First-principles data

NbCuK$_{2}$S$_{4}$ (space group Fddd), structure from r2SCAN with the rVV10 vdW correction by r²SCAN+rVV10 with independent particles and HSE06's gap, where absorption reaches 1 per μm (remark: by direct transitions alone, 0.27 eV above the indirect gap) → calculated optical gap 3.26 eV
RbY(TeO3)2 (space group Pnma), on the r2SCAN structure by G0W0 and the Bethe-Salpeter equation, for the lowest exciton, which may be dark or indirect → calculated optical gap 4.51 eV
Hg$_{3}$Se$_{2}$Br$_{2}$ (space group C2/m), structure from r2SCAN with the rVV10 vdW correction by r²SCAN+rVV10 with independent particles and HSE06's gap, where absorption reaches 1 per μm (remark: by direct transitions alone, 0.48 eV above the indirect gap) → calculated optical gap 2.80 eV; vs experiment: band gap = 2.22 eV (direct)
anti-La2O3-type Mg$_{3}$Sb$_{2}$, structure from r2SCAN with the rVV10 vdW correction by G0W0 and the Wannier-Mott model, for the lowest exciton, which may be dark or indirect (remark: estimated for the indirect exciton, with the direct one at 2.08 eV, and with the binding by the Wannier–Mott model) → calculated optical gap 0.94 eV; vs experiment: band gap = 0.82 eV (0 K)
orthorhombic PdS2 (space group Pbca), on the r2SCAN+rVV10 structure by r²SCAN+rVV10 with independent particles and HSE06's gap, where absorption reaches 1 per μm (remark: by direct transitions alone, 0.98 eV above the indirect gap) → calculated optical gap 1.84 eV; vs experiment: band gap = 0.7 eV
wurtzite GaN (space group P63mc), on the r2SCAN structure by r²SCAN with independent particles and G0W0's gap, where absorption reaches 1 per μm → calculated optical gap 3.52 eV; vs experiment: band gap = 3.4 eV (bulk)
Zn2MoO4(SeO3) (space group P21), on the r2SCAN structure by G0W0 and the Bethe-Salpeter equation, for the lowest exciton, which may be dark or indirect → calculated optical gap 4.55 eV
Si, r2SCAN-optimized structure by G0W0 and the Wannier-Mott model, for the lowest exciton, which may be dark or indirect (remark: estimated for the indirect exciton, with the direct one at 3.38 eV, and with the binding by the Wannier–Mott model) → calculated optical gap 1.32 eV; vs experiment: band gap = 1.1 eV (bulk)
MnPb$_{2}$O$_{4}$ (space group P$\bar{4}$2$_{1}$c), r2SCAN-optimized structure by r²SCAN with independent particles and HSE06's gap, where absorption reaches 1 per μm (remark: by direct transitions alone, 0.44 eV above the indirect gap) → calculated optical gap 2.85 eV
CuBaSeF (space group P4/nmm), r2SCAN-optimized structure by r²SCAN with independent particles and HSE06's gap, where absorption reaches 1 per μm → calculated optical gap 2.83 eV; vs experiment: band gap = 3.0 eV (298 K, bulk sample, undoped)